According to PBEsol, v_Ir[0] (13-fold site) in TaIr3Al2 in P4/mmm (24-atom cell) has a density of states N(E) averaged over approximately E_F ± 0.4 eV of 0.347 states/eV per atom.

At the N12 level, PbZnTe2 in R3m (remark: doubtful: it includes the strain energy of another functional's geometry) shows a heat of formation of -0.19 eV atom⁻¹.

According to PBEsol, a neutral Sr-on-Pb antisite in SrYPb6 in Fm-3m (32-atom cell) has a density of states N(E) averaged over approximately E_F ± 0.4 eV of 0.460 states/eV per atom.

According to N12, a vanadium-for-tantalum substitution in TaFeAs in Pnma (1 in 8) (remark: doubtful: it includes the strain energy of another functional's geometry) has an energy of substitution of 0.13 eV.

According to HSE06, N_P in LiMnPO5 in P-1 (1 in 4) has a computed largest gap near E_F of 2.541 eV, a computed E_gap (HOMO-LUMO) of 2.541 eV, a M_tot per cell of 0.000 Bohr magnetons and a maximum local spin moment of 2.565 Bohr magnetons.

At the PBEsol level, the (11-20) facet of Ti3CoS6 in R-3 (8.6 Å film) shows a density of states N(E) averaged over approximately E_F ± 0.2 eV of 0.449 states/eV per atom, a spin polarization near the Fermi level of -5.10 % and a maximum local spin moment of 0.912 Bohr magnetons.

According to HSE06, Zn substituting for Al (next to 3 Ag and 9 Al) in AgCuAl2 in P3m1 (1 in 18) has an energy of substitution of 0.06 eV.

At the r2SCAN level, Rh2NiInB in P4/mmm shows a cell length a of 4.109 angstrom and a cell parameter along the c axis of 3.887 angstrom.

According to PBEsol, v_Ti[0] in TiWCoPt in Pmmm (32-atom cell) has a density of states N(E) averaged over approximately E_F ± 0.4 eV of 0.944 states/eV per atom.

According to r2SCAN-L, CdZnGeO4 in Cm (remark: doubtful: it includes the strain energy of another functional's geometry) has a heat of formation of -1.50 eV atom⁻¹.

According to PBEsol, AgAl2Te4 in P-42m has a density of states N(E) averaged over approximately E_F ± 0.4 eV of 0.396 states/eV per atom.

According to HSE06, ordered Y3CuSnSe0.5S6.5 in P3 has a computed largest gap near E_F of 2.601 eV and a computed E_gap (HOMO-LUMO) of 2.601 eV.

At the PBEsol level, the (0001) facet of Mg3YSc3 in P6_3/m (5.2 Å film) shows an E_surf of 1.06 J m⁻².

At the HSE06 level, Sn_Si in CuSiO3 in Pmma (25% Sn) (remark: not the ground state) shows a computed largest gap near E_F of 3.461 eV, a computed E_gap (HOMO-LUMO) of 3.461 eV, a M_tot per cell of 4 Bohr magnetons and a maximum local spin moment of 0.748 Bohr magnetons. When undoped CuSiO3 (dehydrated dioptase, R-3) is measured, the band gap is 3.52 eV (powder, 300 K, UV-VIS reflectance).

At the PBEsol level, the (110) facet of Y4RuNi3 in P4/mmm (7.1 Å film) shows a density of states N(E) averaged over approximately E_F ± 0.2 eV of 0.847 states/eV per atom.

According to WC, Ga_Ti in Ti3Se4 in P6_3/m (5.56% Ga) has a density of states N(E) averaged over approximately E_F ± 0.4 eV of 0.673 states/eV per atom.